r2SCAN run on CaO6PbSrZr in R3, uniaxial strain ε = -0.8% along [1-100] finished: volume per atom = 14.0 Å³/atom
PBEsol run on M-type O4TaY, uniaxial strain ε = +1% along [100] finished: volume per atom = 12.1 Å³/atom [lab value: unstrained O4TaY (P2/c): volume 12.21 Å³/atom (diffraction)]
GFN1-xTB (tight binding) run on anti-CdI2-type Ti2O in P-3m1, -1% uniaxial strain along [1-100] finished: volume per atom = 12.5 Å³/atom
PET-OMAD-S (machine-learned potential) run on Al2MgTe4 in I422 finished: volume per atom = 28.6 Å³/atom
rVV10 run on ClHLi2O in P4mm finished: volume per atom = 11.6 Å³/atom
r2SCAN run on GePt2Zn2 in P-3m1 finished: volume per atom = 16.3 Å³/atom
LDA run on BCr in Cmcm finished: volume per atom = 8.0 Å³/atom [lab value: volume 8.50 Å³/atom (diffraction)]
PET-OMat-S (machine-learned potential) run on Fe8Mo in I4/mmm finished: volume per atom = 11.9 Å³/atom
HSE06 run on Ag2AuBrSe3Te in Cm finished: volume per atom = 28.7 Å³/atom
PET-MAD-S 1.6 (machine-learned potential) run on As3NaZn4 in R-3m finished: volume per atom = 20.1 Å³/atom [lab value: volume 20.61 Å³/atom (200 K, diffraction)]
r2SCAN run on Cd3HgS2Te2 in P3m1 finished: volume per atom = 30.2 Å³/atom
LDA run on CuY4Zn in P4/mmm finished: volume per atom = 23.5 Å³/atom
r²SCAN+D3(BJ) run on LiHfIrSn in F-43m finished: volume per atom = 16.3 Å³/atom
r2SCAN run on Mo4Ta3 in R3m finished: volume per atom = 16.5 Å³/atom
r²SCAN+rVV10 run on ordered PbS0.8Se0.2 in R-3m finished: volume per atom = 26.7 Å³/atom
TM run on ordered Mg0.5Hg0.5O in R-3m, external pressure of 8 GPa finished: volume per atom = 12.4 Å³/atom